DFT results

Within PET-MAD-S 1.6 (machine-learned potential), Na2Mg2PSb in P4mm is found to have an atomic volume of 24.2 Å^3/atom.
Ti3IrRh2 in P4/mmm was studied in hybrid DFT (HSE06), where its atomic volume equals 14.7 Å^3/atom.
Within HSE12, O$_{4}$SiSn in #82 is found to have a calculated minimum direct band gap of 5.977 eV.
AsSb$_{3}$Se$_{4}$Te$_{2}$ in #160 was studied in MVS, where its reciprocal of the direction-averaged inverse hole effective mass equals 0.303 m0.
Within PET-OMat-S (machine-learned potential), Cd4SnTe5 in I4/mmm is found to have an E$_{form}$ of -0.29 eV per atom.
Within SevenNet-0 (machine-learned potential), HfO$_{4}$Pb in #119 is found to have an E$_{form}$ of -2.17 eV per atom.
ScSe$_{2}$Zn in #123 was studied in DFT-PBEsol, where its min. optical phonon freq. at Γ (imag. as negative) equals 42.22 1/cm, its basal-plane ρ$_{e}$-ph at 300 K equals 23.49 μΩ-cm, its c-axis resistivity due to electron-phonon scattering at 300 K equals 34.01 μΩ-cm, its λ$_{ep}$ equals 0.489 and its electron mean free path λ (300 K) equals 5.564 nm.
CN$_{2}$NbV$_{2}$ in #38 was studied in DFT (r2SCAN), where its mass per unit volume equals 6.816 g/cm3, its avg. NN distance r$_{NN}$ equals 2.117 Å, its unit-cell parameter a equals 2.729 Å, its cell length b equals 2.849 Å, its length of lattice vector c equals 14.71 Å and its avg. NN distance at the V site (6 neighbors) equals 2.117 Å.
Al$_{2}$N$_{5}$Sc$_{3}$ in #139 was studied in PET-OMAD-S (machine-learned potential), where its E$_{form}$ equals -1.67 eV per atom.
AlHf$_{4}$InNb$_{4}$ in #65 was studied in PET-OMat-S (machine-learned potential), where its bulk modulus equals 121 GPa.
Within DFT-PBEsol, half-Heusler AsCoZr (+2.4% (001) biaxial strain) is found to have an atomic volume of 16.5 Å^3/atom.
Within optB88-vdW, β-InSe (+2% strain applied along the [1$\bar{1}$00] axis) (remark: doubtful: the gap is so narrow that the bands may be crossed or inverted) is found to have a calculated band gap E$_{g}$ of 0.05 eV. As measured, InSe (P63/mmc) has a band gap of 1.34 eV (as the energy of the lowest free exciton, at 17 K, by optical absorption, on a single crystal).
MoS$_{3}$TeTi in #156 (at p = 4 GPa) was studied in HSE06+D3(BJ), where its D(E) averaged from about 0.2 eV below to about 0.2 eV above E$_{F}$ equals 0.221 states/eV per atom, its spin polarization around the Fermi energy equals 46.88 % and its maximum local spin moment equals 0.524 μB.
Within DFT (r2SCAN), Cd$_{5}$MgS$_{6}$ in #8 (-2.4% (010) biaxial strain) is found to have a min. optical phonon freq. at Γ (imag. as negative) of 40.79 1/cm, a direction-averaged optical dielectric constant of 5.132 and a n$_{avg}$ (long-wavelength limit, mean over directions) of 2.265.
Within DFT-PBEsol, C$_{6}$Nb$_{2}$TaVW$_{2}$ in #38 is found to have a calculated band gap E$_{g}$ of 0.00 eV.
Al$_{3}$As$_{3}$InSb in #6 was studied in HISS, where its calculated minimum direct band gap equals 1.761 eV and its reciprocal of the direction-averaged inverse hole effective mass equals 0.266 m0.
Within hybrid DFT (HSE06), Br$_{2}$CdFTl in #11 is found to have a calculated minimum direct band gap of 4.256 eV.
Within PET-OMat-S (machine-learned potential), Sn2Ge5Si in P3m1 is found to have an atomic volume of 26.5 Å^3/atom.
Within hybrid DFT (HSE06), Sc2TaAsO8 in Cmmm is found to have a transverse wave speed c$_{T}$ in a polycrystalline solid of 4.333 km s⁻¹ and a θ$_{D}$ from the mean sound velocity of 643.4 K.
BGaIn$_{2}$P$_{4}$ in #25 was studied in hybrid DFT (HSE06), where its calculated minimum direct band gap equals 1.469 eV.
Within BLYP, Hf$_{3}$N$_{4}$Ti in #47 is found to have an E$_{form}$ of -1.67 eV per atom.
Within r2SCAN-L, CaRh2Ge2 in I4/mmm is found to have an atomic volume of 18.1 Å^3/atom.
CaNiO$_{2}$ in #63 was studied in hybrid DFT (HSE06), where its total magnetic moment per atom equals 0.00 μ_B/atom.
BrNa in #136 was studied in MS1, where its calculated band gap E$_{g}$ equals 4.95 eV. Measurements on BrNa (Fm-3m) find a band gap of 7.1 eV.
MgHfPd in P4/nmm was studied in hybrid DFT (HSE06), where its atomic volume equals 18.6 Å^3/atom.
CdHg3Te4 in R3m was studied in DFT-PBEsol, where its atomic volume equals 34.4 Å^3/atom.
CuPSr in #194 was studied in r2SCAN-L, where its D(E) averaged from about 0.2 eV below to about 0.2 eV above E$_{F}$ equals 0.065 states/eV per atom.
BrF$_{2}$IRb$_{2}$ in #63 was studied in DFT-PBEsol, where its direction-averaged optical dielectric constant equals 2.987 and its n$_{avg}$ (long-wavelength limit, mean over directions) equals 1.728.
Within PET-OMat-S (machine-learned potential), B$_{4}$VZr in #71 is found to have a modulus of rigidity (Hill average) of 212.4 GPa, a VRH Young's modulus of 494.0 GPa, a Hill-averaged Poisson ratio of 0.163, a longitudinal sound velocity v$_{l}$ (polycrystalline) of 9.709 km s⁻¹, a transverse wave speed c$_{T}$ in a polycrystalline solid of 6.161 km s⁻¹ and a θ$_{D}$ from the mean sound velocity of 963.7 K.
InN$_{3}$ScY in #107 was studied in DFT-PBEsol, where its reciprocal of the direction-averaged inverse hole effective mass equals 0.378 m0, its modulus of rigidity (Hill average) equals 109.7 GPa, its VRH Young's modulus equals 273.0 GPa, its elastic stiffness c11 equals 345.7 GPa and its elastic stiffness c12 equals 74.82 GPa.
Br$_{6}$Cs$_{2}$HgSn in #148 (+1.2% (0001) biaxial strain) was studied in HISS, where its calculated band gap E$_{g}$ equals 1.16 eV.
Within hybrid DFT (HSE06), CsRbTe$_{2}$ in #26 (-2% (001) biaxial strain) is found to have a min. optical phonon freq. at Γ (imag. as negative) of 27.03 1/cm.